{"compound": "ilmenite-type LiNbO3", "system": "biaxially strained by -2.25% in the (0001) plane", "method": "HSE06@PBE", "theoretical electronic band gap [eV]": 5.84, "measured": "unstrained LiNbO3 (ferroelectric, congruent, R3c): optical gap 3.94 eV (UV-VIS absorption)"}
{"compound": "ScGaO3", "space_group": "R32, no. 155", "method": "revPBE", "arithmetic mean of the Voigt and Reuss shear moduli [GPa]": 74.88, "Young's modulus E in the Hill approximation [GPa]": 195.9, "second-order elastic constant C11 [GPa]": 295.7, "second-order elastic constant C12 [GPa]": 137.5, "second-order elastic constant C13 [GPa]": 105.1}
{"compound": "MgHgS2", "space_group": "R3m, no. 160", "method": "MACE-MPA-0 (machine-learned potential)", "remark": "without LO-TO splitting", "highest-frequency Γ mode without LO–TO splitting [cm-1]": 312}
{"compound": "cubic CsPbBr3", "space_group": "Pm-3m, no. 221", "system": "+3% biaxial strain in (111), no Poisson relaxation", "method": "HSE06@PBE", "theoretical lowest direct bandgap [eV]": 2.172}
{"compound": "geikielite (MgTiO3)", "space_group": "R-3", "system": "at 6 GPa", "method": "DFT (PBEsol)", "cell parameter a [Å]": 5.007, "cell parameter along the c axis [Å]": 13.66, "mass per unit volume [g cm⁻³]": 4.036, "mean nearest-neighbor separation [Å]": 1.887, "shortest Ti–neighbor distance in the first coordination shell [Å]": 1.854, "longest center-to-vertex distance in the Ti coordination polyhedron [Å]": 2.075, "measured": "MgTiO3 (geikielite, ilmenite type, R-3) at ambient pressure: a = 5.054, c = 13.898 Å (299 K, X-ray diffraction); MgTiO3 (hexagonal, R-3) at ambient pressure: density 4 g/cm³ (approximate)"}
{"compound": "SnSi3", "space_group": "P3m1, no. 156", "method": "DFT (PBE)", "average volume per atom [Å³/atom]": 23.9}
{"compound": "MgZn2O3", "space_group": "P3m1, no. 156", "method": "PET-MAD-S 1.6 (machine-learned potential)", "lowest optical-branch frequency at the BZ center (negative for an imaginary mode) [cm-1]": 81.79}
{"compound": "SiS2", "space_group": "P21/c, no. 14", "system": "biaxially strained by +1.5% in the (100) plane", "method": "r²SCAN+rVV10", "average volume per atom [Å³/atom]": 23.4, "measured": "unstrained SiS2 (I-42d): volume 21.34 Å³/atom (diffraction)"}
{"compound": "RuCoNiSi6", "space_group": "P3m1", "method": "DFT (PBE)", "DOS within ~0.2 eV of E_F [states/eV per atom]": 0.346}
{"compound": "Ge3Sn", "space_group": "C2/m, no. 12", "method": "r2SCAN meta-GGA", "lowest optical-branch frequency at the BZ center (negative for an imaginary mode) [cm-1]": 65.13}
{"compound": "Mg6SnS4Te3", "space_group": "Immm, no. 71", "system": "biaxially strained by +1% in the (001) plane", "method": "DFT (PBEsol)", "energy relative to the unstrained structure [meV per atom]": 1.639, "mean in-plane stress (negative in compression) [GPa]": 1.203}
{"compound": "NaCl-type RbBr", "method": "DFT (PBEsol)", "hole effective mass (harmonic mean over directions) [m₀]": 1.352}
{"compound": "Ti4Nb2C3N3", "space_group": "Pm", "system": "+1.6% biaxial strain in the (001) plane", "method": "r2SCAN meta-GGA", "cell parameter a [Å]": 5.412, "cell parameter along the b axis [Å]": 3.113, "cell parameter along the c axis [Å]": 7.465, "mass per unit volume [g cm⁻³]": 6.012, "mean nearest-neighbor separation [Å]": 2.161, "shortest C–neighbor distance in the first coordination shell [Å]": 2.131}
{"compound": "Cd2Zn3S3Te2", "space_group": "R3m, no. 160", "system": "biaxially strained by +0.5% in the (11-20) plane", "method": "DFT (PBEsol)", "energy relative to the unstrained structure [meV per atom]": 0.210, "mean in-plane stress (negative in compression) [GPa]": 0.414}
{"compound": "LiVW2O9", "space_group": "P-3m1, no. 164", "method": "PBE+U", "average volume per atom [Å³/atom]": 12.9}
{"compound": "AuAg2CuIn12", "space_group": "Pmm2, no. 25", "method": "r2SCAN meta-GGA", "DOS within ~0.4 eV of E_F [states/eV per atom]": 0.326}
{"compound": "CdI2", "system": "sheet, +1.5% biaxial strain in its plane", "method": "PBEsol+D3", "theoretical electronic band gap [eV]": 2.56}
{"compound": "PbSi6C7", "space_group": "R3m, no. 160", "system": "biaxially strained by -1% in the (0001) plane", "method": "DFT (PBEsol)", "cell parameter a [Å]": 3.131, "cell parameter along the c axis [Å]": 55.00, "mass per unit volume [g cm⁻³]": 4.904, "mean nearest-neighbor separation [Å]": 1.897, "shortest Si–neighbor distance in the first coordination shell [Å]": 1.830, "longest center-to-vertex distance in the Si coordination polyhedron [Å]": 1.913}
{"compound": "Zr2CN", "space_group": "R-3m, no. 166", "method": "r2SCAN meta-GGA", "DOS within ~0.2 eV of E_F [states/eV per atom]": 0.240, "mean Fermi velocity ⟨v_F⟩ [10⁵ m/s]": 8.523}
{"compound": "MnPTe3", "space_group": "C2/m, no. 12", "system": "biaxially strained by -1% in the (001) plane", "method": "rev-vdW-DF2", "net magnetization [μ_B/atom]": 0.00}
{"compound": "Na3OCl", "space_group": "Pm-3m", "method": "PBE+D3", "m_e* [m₀]": 0.36}
{"compound": "NiAs-type PtPb", "system": "biaxially strained by +1% in the (10-10) plane", "method": "LAK", "DOS within ~0.2 eV of E_F [states/eV per atom]": 0.500, "mean Fermi velocity ⟨v_F⟩ [10⁵ m/s]": 7.543, "energy relative to the unstrained structure [meV per atom]": 1.659, "mean in-plane stress (negative in compression) [GPa]": 1.130}
{"compound": "NbMoN2", "space_group": "Imm2, no. 44", "system": "+3% biaxial strain in (001), no Poisson relaxation", "method": "DFT (PBEsol)", "DOS within ~0.2 eV of E_F [states/eV per atom]": 0.382, "energy relative to the unstrained structure [meV per atom]": 47.66, "mean in-plane stress (negative in compression) [GPa]": 23.37}
{"compound": "ZrTi2GeO8", "space_group": "P2, no. 3", "system": "+1.5% [010] uniaxial strain", "method": "DFT (PBE)", "average volume per atom [Å³/atom]": 12.3}